A (110) slab of tetragonal TiTaMoAl intermetallic [P4mm] (9.2-Å-thick slab) was studied in rev-vdW-DF2, where its calculated E_g equals 0.00 eV.

Within HSE12, a (10-10) slab of rhombohedral PdNiF6 (palladium nickel fluoride) [R-3] (4.3-Å-thick slab) (remark: doubtful: the run may have ended in a false, metastable or unconverged electronic or spin state) is found to have a calculated E_g of 0.00 eV.

A (11-20)-cut slab of lithium bromide (LiBr) (~8 Å thick) was studied in HSE06, where its calculated E_g equals 6.16 eV.

A (10-10) slab of rhombohedral SrMg2Au4Al intermetallic [R-3m] (5.2-Å-thick slab) was studied in HSE06, where its calculated E_g equals 0.00 eV.

The (100) surface of HfTi2O [Cmmm] (9.2 Å film) was studied in r2SCAN+D3(BJ), where its calculated E_g equals 0.00 eV.

Within optB88-vdW, Pd3AuSb8 [R-3] is found to have a calculated E_g of 0.00 eV.

Within HISS, a (110) slab of monoclinic ordered Sc0.4In0.4Ga0.2N [C2/m] (12.1-Å-thick slab) is found to have a calculated E_g of 2.04 eV.

In experiments on Mg2Si (Fm-3m), the band gap is 0.78 eV (optical indirect gap). Within GGA-PBEsol, antifluorite dimagnesium silicide (remark: doubtful: the gap is so narrow that the bands may be crossed or inverted) is found to have a calculated E_g of 0.11 eV.

Within r2SCAN+rVV10, the (110) surface of Fe2Ge [I4/mmm] (10.8 Å film) is found to have a calculated E_g of 0.00 eV.

Within HSE06, SrTiSn2O6 [P4mm] is found to have a calculated E_g of 2.42 eV.

Within HISS, a (001) slab of perovskite lanthanum yttriate (8.8-Å-thick slab) is found to have a calculated E_g of 5.13 eV.

Within HSE06, Pb2CuO3 [Immm] (remark: doubtful: the cells may be in different spin or electronic states, so their differences needn't come from the stated change) is found to have a calculated E_g of 0.00 eV.